Simulation summary

Pb3LiO6 (space group R3) was studied in vdW-DF-cx, where its formation enthalpy equals -1.09 eV atom⁻¹. The (0001) surface of Mn3TeO6 (space group R-3) was studied in r²SCAN+U (remark: may be polar), where its surface energy equals 0.99 J/m^2. Within r²SCANh, lithium metaborate (space group I-42d) is found to have a theoretical minimum direct energy gap of 9.17 eV, a crystal density of 2.92 g/cm^3 and an E_hull (compound itself excluded from the hull) of -29 meV per atom. Experimentally, LiBO2 (P21/c) has an optical gap of 7.56 eV (vacuum-UV transmission cutoff). Experimentally, LiBO2 (phase not stated) has a density of 2.18 g/cm³ (298 K, monoclinic). Within HSE06, ScLa3S6 (space group Pnnm) is found to have a volume per atom of 23.5 Å³ per atom. Within Boltzmann equation in r²SCAN+rVV10, SbAsSe3 (space group Pnma) is found to have an average frequency-normalised phonon linewidth at room temperature (Boltzmann transport, r2SCAN) of 10.35 %. SnCd2GeP4 (space group I-4) was studied in PBEsol, with the gap widened to HSE06's, where its electronic dielectric constant with a scissor shift to the HSE06 band gap equals 10.2 and its static dielectric constant ε0 with a scissor correction to the HSE06 gap equals 12.9. Ni4Si (space group I4/m) was studied in anisotropic Eliashberg theory in r²SCAN, where its anisotropic Eliashberg Tc (r2SCAN) equals 0.0 K. Ba3SbBO3 (space group P63/mmc) was studied in HSE06, where its theoretical minimum direct energy gap equals 2.43 eV. Within Eliashberg theory (on r²SCAN's linear response, with PBEsol's spin-orbit correction), Ac4N3 (space group R-3m) is found to have a λ⟨ω²⟩ (r2SCAN, with any SOC correction) of 200 meV² and an α²F-weighted log-average phonon energy from r2SCAN, including any correction for SOC of 14.9 meV. Ga4GeSb2Te (space group I-4) was studied in r²SCAN+rVV10, where its net spin moment equals 0.00 μ_B/atom. BOYS (space group R-3) was studied in HSE06, where its theoretical minimum direct energy gap equals 6.27 eV, its theoretical band gap including spin-orbit coupling equals 6.26 eV, its crystal density equals 4.16 g/cm^3 and its E_hull (compound itself excluded from the hull) equals 9 meV per atom. Mo2RuSe4 (space group P-1) was studied in r2SCAN, where its lattice contribution to the thermal conductivity at room temperature, maximized over direction (Boltzmann equation, r2SCAN functional) equals 10.02 W m⁻¹ K⁻¹.